{"formula": "NbCo2Pt", "sg": "I-4m2", "xc": "r2SCAN", "volume [Å³ per atom]": 14}
{"formula": "NaNiPO4·3H2O", "sg": "P3", "xc": "r2SCAN+U+rVV10", "energy of formation [eV per atom]": -1.6}
{"formula": "FeVO3", "sg": "P6_3/mmc", "xc": "r2SCAN+rVV10", "density [g/cm³]": 4.92, "energy above competing phases [meV/atom]": 117, "cohesive energy [eV/atom]": 5.80}
{"formula": "BaSrMo2O8", "sg": "I-4", "measured": "BaSrMo2O8 (alloy, I41/a): band gap = 4.71 eV (nanostructure, UV-visible absorption)", "xc": "HSE06", "calculated least direct gap [eV]": 5.54, "density [g/cm³]": 4.77, "energy above competing phases [meV/atom]": 9}
{"formula": "Li9Pd2O4F5", "sg": "Immm", "xc": "HSE06", "calculated least direct gap [eV]": 4.08}
{"formula": "L12 YPd3", "measured": "formation enthalpy = -316 kJ/mol (give or take 0.067, by direct synthesis calorimetry)", "xc": "r2SCAN", "energy of formation [eV per atom]": -0.9}
{"formula": "BaZr2F10", "sg": "C2/c", "xc": "PBE0", "volume [Å³ per atom]": 20}
{"formula": "GaHTe2", "sg": "Cc", "xc": "HSEsol", "calculated band gap [eV]": 1.6}
{"formula": "TlCoCl3", "sg": "Pnma", "xc": "r2SCAN+U", "volume [Å³ per atom]": 24}
{"formula": "RhVO4", "sg": "I4_1md", "xc": "G0W0 with the Wannier-Mott model (from r2SCAN)", "energy of the lowest direct exciton by G0W0 and the Bethe-Salpeter equation [eV]": 0.68}
{"formula": "RbBe2F5", "sg": "R3", "xc": "r2SCAN", "density [g/cm³]": 2.92, "energy above competing phases [meV/atom]": 21, "cohesive energy [eV/atom]": 5.00}
{"formula": "LuB3O6", "sg": "Pca21", "xc": "r2SCAN", "density [g/cm³]": 6.05, "energy above competing phases [meV/atom]": 58, "cohesive energy [eV/atom]": 6.90}